According to DFT-r2SCAN, tetragonal Sr-Mn-Bi compound SrMnBi2 (I-4m2, tetragonal) ([110] axis strained uniaxially by +0.75%) has a total magnetic moment per atom of 0.00 Bohr magnetons per atom.
According to PBE+U, monoclinic cesium iron oxide Cs4Fe2O5 (C2/c, monoclinic) has a total magnetic moment per atom of 0.00 Bohr magnetons per atom.
Experimentally, MnRuAs (P-62m) has a net moment of 1.32 μB/atom (from the saturation magnetisation). At the DFT-PBEsol level, MnRuAs (P-62m) shows a total magnetic moment per atom of 1.30 Bohr magnetons per atom.
At the DFT-PBE level, hexagonal La-Co-In compound LaCo4In4 (P6_3/mmc, hexagonal) shows a total magnetic moment per atom of 0.00 Bohr magnetons per atom.
According to DFT-PBEsol, tetragonal strontium rhodium oxide Sr3Rh2O7 (I4/mmm, tetragonal) has a total magnetic moment per atom of 0.16 Bohr magnetons per atom.
According to DFT (LDA), Mn2SSe (P4mm) (+1.5% biaxial strain in the (001) plane) has a total magnetic moment per atom of 0.00 Bohr magnetons per atom.
At the DFT-PBE level, hexagonal Ti3Co3GeSi2 (P-62m, hexagonal) shows a total magnetic moment per atom of 0.02 Bohr magnetons per atom.
When unstrained CoFe (Pm-3m) is measured, the saturation moment per atom is 2.4 μB (nearly complete atomic order). According to DFT-PBEsol, B2 CoFe ([110] axis strained uniaxially by -1%) has a total magnetic moment per atom of 2.22 Bohr magnetons per atom.
At the DFT-PBE level, KNiP3O9 (R3) (+1.5% biaxial strain in the (11-20) plane, other dimensions held) shows a total magnetic moment per atom of 0.14 Bohr magnetons per atom.
According to DFT-PBE, Sr2RhO4 (I4/mmm) (at 10 GPa) has a total magnetic moment per atom of 0.08 Bohr magnetons per atom.
According to DFT-PBE, VNiSi (F-43m) (+1.5% biaxial strain in the (111) plane) has a total magnetic moment per atom of 0.30 Bohr magnetons per atom.
At the DFT-r2SCAN level, MnSb2F8 (P21/c) shows a total magnetic moment per atom of 0.46 Bohr magnetons per atom.
According to PBE+D3(BJ), cubic Ag-Ru compound AgRu3 (Pm-3m, cubic) (using the Ru3Rh cell parameters) has a total magnetic moment per atom of 0.38 Bohr magnetons per atom.
At the r2SCAN+rVV10 level, orthorhombic niobium vanadium oxide NbVO4 (Pmn2_1, orthorhombic) ([010] axis strained uniaxially by +2.25%) shows a total magnetic moment per atom of 0.33 Bohr magnetons per atom.
According to DFT-PBE, tetragonal Co-Fe-Ni compound Co3Fe2Ni5 (P4/mmm, tetragonal) has a total magnetic moment per atom of 1.44 Bohr magnetons per atom.
According to DFT-PBEsol, tetragonal Sr2Cu3O4Cl2 (I4/mmm, tetragonal) (using the Sr2Cu3O4Br2 cell parameters) (remark: doubtful) has a total magnetic moment per atom of 0.07 Bohr magnetons per atom.
At the DFT-PBE level, cubic Mg-Eu compound MgEu (Pm-3m, cubic) (uniaxial [001] strain of -3%, laterally clamped) shows a total magnetic moment per atom of 3.58 Bohr magnetons per atom.
According to PBE+U, orthorhombic sodium copper vanadium oxide Na4CuVO5 (Cmcm, orthorhombic) has a total magnetic moment per atom of 0.18 Bohr magnetons per atom.
At the rev-vdW-DF2 level, orthorhombic CoRuGeSi (Pmm2, orthorhombic) (using the CoNiGeSi cell parameters) (remark: doubtful: it relaxed to a cell whose proportions differ from the given one's by over 8%) shows a total magnetic moment per atom of 0.00 Bohr magnetons per atom.
At the DFT-r2SCAN level, SmMn2Si2 (I4/mmm) (-2% biaxial strain in the (001) plane) shows a total magnetic moment per atom of 1.98 Bohr magnetons per atom.
According to DFT-PBEsol, hexagonal barium strontium manganese oxide BaSrMn2O6 (P-6m2, hexagonal) has a total magnetic moment per atom of 0.60 Bohr magnetons per atom.
At the PW91 level, tetragonal Fe-Co-Ni compound Fe3Co2Ni7 (P-4m2, tetragonal) ((001) in-plane biaxial strain of -2.4%) shows a total magnetic moment per atom of 1.34 Bohr magnetons per atom.
At the DFT-PBEsol level, CuCrTiTe4 (Ima2) shows a total magnetic moment per atom of 0.42 Bohr magnetons per atom.
At the SCAN level, orthorhombic Ti-Ni-In compound TiNiIn (Amm2, orthorhombic) shows a total magnetic moment per atom of 0.35 Bohr magnetons per atom.
At the DFT-PBE level, Co2PdNi2 (R-3m) (at 20 GPa) shows a total magnetic moment per atom of 0.97 Bohr magnetons per atom.
At the DFT-PBEsol level, orthorhombic Mn-Fe-Ni compound MnFe2Ni5 (C222, orthorhombic) shows a total magnetic moment per atom of 1.42 Bohr magnetons per atom.
According to DFT-PBEsol, rhombohedral bismuth ruthenium iron oxide Bi2RuFeO6 (R3, rhombohedral) ([1-100], [0001] shear strain component = +2.25%) has a total magnetic moment per atom of 0.39 Bohr magnetons per atom.
According to DFT-r2SCAN, monoclinic nickel chromium vanadium oxide Ni2CrVO6 (P2_1/m, monoclinic) has a total magnetic moment per atom of 0.10 Bohr magnetons per atom.
According to DFT-PBE, hexagonal zirconium chromium nitride ZrCrN2 (P-6m2, hexagonal) (remark: doubtful) has a total magnetic moment per atom of 0.53 Bohr magnetons per atom.
According to DFT-PBEsol, orthorhombic titanium cobalt silicide Ti3CoSi4 (Pmmm, orthorhombic) (under 16 GPa) has a total magnetic moment per atom of 0.00 Bohr magnetons per atom.
According to HSE03, trigonal cadmium copper oxide CdCu3O4 (P3m1, trigonal) has a total magnetic moment per atom of 0.38 Bohr magnetons per atom.
At the DFT-HSE06 level, orthorhombic CrAlO2Cl2 (Pmm2, orthorhombic) shows a total magnetic moment per atom of 0.50 Bohr magnetons per atom.